Simulation summary

| Compound | Space group | Case | Method | Remark | Result | observed |
|---|---|---|---|---|---|---|
| Pd$_{2}$AgSn$_{2}$ | P3m1, trigonal | - | BLYP | - | formation enthalpy -0.26 eV atom⁻¹ | - |
| La3FeNiAu2 | Cm | - | DFT-r2SCAN | not the ground state; doubtful: the cells may be in different spin or electronic states, so their differences needn't come from the stated change | formation energy referenced to the C2/m phases of La$_{3}$Ni$_{2}$Au$_{2}$ and La$_{3}$Fe$_{2}$Au$_{2}$ -51.56 meV per atom | - |
| Sr2Mn2OTe2F2 | I4/mmm | on the lattice of Sr2Mn2OSe2F2 | HISS | - | calculated E$_{g}$ 2.72 eV | - |
| SnC$_{7}$ | P$\bar{4}$3m, cubic | - | DFT-PBEsol | - | cell volume per atom 8.0 Å3/atom | - |
| TaNbAsP | Pc, monoclinic | +0.5% biaxial strain in the (010) plane | Hartree-Fock | - | cell volume per atom 17.3 Å3/atom | - |
| Mg2Cd3Se5 | R-3m | +1.8% shear strain between [1-100] and [11-20] | DFT-HSE06 | - | calculated E$_{g}$ (direct) 1.488 eV; strain energy per atom 0.829 meV per atom; stress in shear 0.671 GPa | - |
| ZnCdOS | Cc, monoclinic | - | DFT-r2SCAN | - | hole conductivity effective mass (directional harmonic mean) 0.370 m_e; maximum zone-centre vibrational frequency of the computational cell 483.3 cm⁻¹; formation energy referenced to the I$\bar{4}$2d phases of Cd$_{2}$OS and Zn$_{2}$OS -3.640 meV per atom | - |
| Pt$_{10}$GaSn | P$\bar{1}$, triclinic | - | DFT-r2SCAN | - | density of electronic states g(E) within roughly 0.4 eV on either side of the Fermi level 0.798 states/eV per atom; maximum zone-centre vibrational frequency of the computational cell 185.7 cm⁻¹; formation energy referenced to the C2/m phases of Pt$_{5}$Sn and Pt$_{5}$Ga 4.165 meV per atom | - |
| CsRbInGaO$_{4}$ | I$\bar{4}$, tetragonal | at 9 GPa | DFT-PBEsol | without LO-TO splitting | highest phonon wavenumber at q = 0 (without LO–TO splitting) 747 cm⁻¹ | - |
| chalcopyrite beryllium silicon nitride | - | - | PET-OMAD-S (machine-learned potential) | - | cell volume per atom 8.3 Å3/atom | BeSiN2 (Pna21): volume = 8.36 Å³/atom (diffraction) |
| Ca2Ta2O7 | Fd-3m | -4.5% uniaxial strain along [111] | MS0 | - | strain energy per atom 24.92 meV per atom; uniaxial stress σ (positive in tension) -13.29 GPa | - |
| Ga$_{3}$N$_{2}$As | P3m1, trigonal | -1% biaxial strain in the (10-10) plane | DFT-r2SCAN | - | lowest zone-center optical phonon frequency (negative if imaginary) 44.89 cm⁻¹ | - |